Simulation summary

cubic diamond (carbon) / SCC-DFTB+LJ (tight binding) / volume per atom: 6 A^3/atom; vs observed: volume 5.67 Å³/atom (303 K, diffraction)
orthorhombic PtSn<sub>4</sub> in No. 68 / DFT (PBE) / volume per atom: 25 A^3/atom; vs observed: volume 23.39 Å³/atom (diffraction)
orthorhombic ZrTiGe<sub>2</sub>O<sub>8</sub> in No. 71 / DFT (LDA) / volume per atom: 10 A^3/atom
orthorhombic CoNiIrSi<sub>6</sub> in No. 44 / DFT (r2SCAN) / volume per atom: 13 A^3/atom
rhombohedral WSTe in No. 160 / MACE-MPA-0+D3(BJ) (machine-learned potential) / volume per atom: 21 A^3/atom
rhombohedral IrNiSi<sub>4</sub> in No. 166 / DFT (PBEsol) / volume per atom: 14 A^3/atom
orthorhombic ZnScAlO<sub>4</sub> in No. 74 / MACE-MPA-0+D3(BJ) (machine-learned potential) / volume per atom: 11 A^3/atom
monoclinic LiCoF<sub>4</sub> in No. 14 / MACE-MPA-0 (machine-learned potential) (remark: not the ground state) / volume per atom: 12 A^3/atom; vs observed: volume 10.65 Å³/atom (diffraction)
orthorhombic barium tin oxide (BaSnO<sub>3</sub>) in No. 74 / rigid-ion Morse (force field) / volume per atom: 14 A^3/atom; vs observed: BaSnO3 (Pm-3m): volume 13.87 Å³/atom (diffraction)
rhombohedral Al<sub>2</sub>NP in No. 166 / SevenNet-0 (machine-learned potential) / volume per atom: 12 A^3/atom
CaF2-type nickel disilicide / SevenNet-0 (machine-learned potential) / volume per atom: 13 A^3/atom; vs observed: volume 13.17 Å³/atom (diffraction)
rhombohedral Na<sub>3</sub>LiTa<sub>4</sub>O<sub>12</sub> in No. 155 / SevenNet-0 (machine-learned potential) / volume per atom: 12 A^3/atom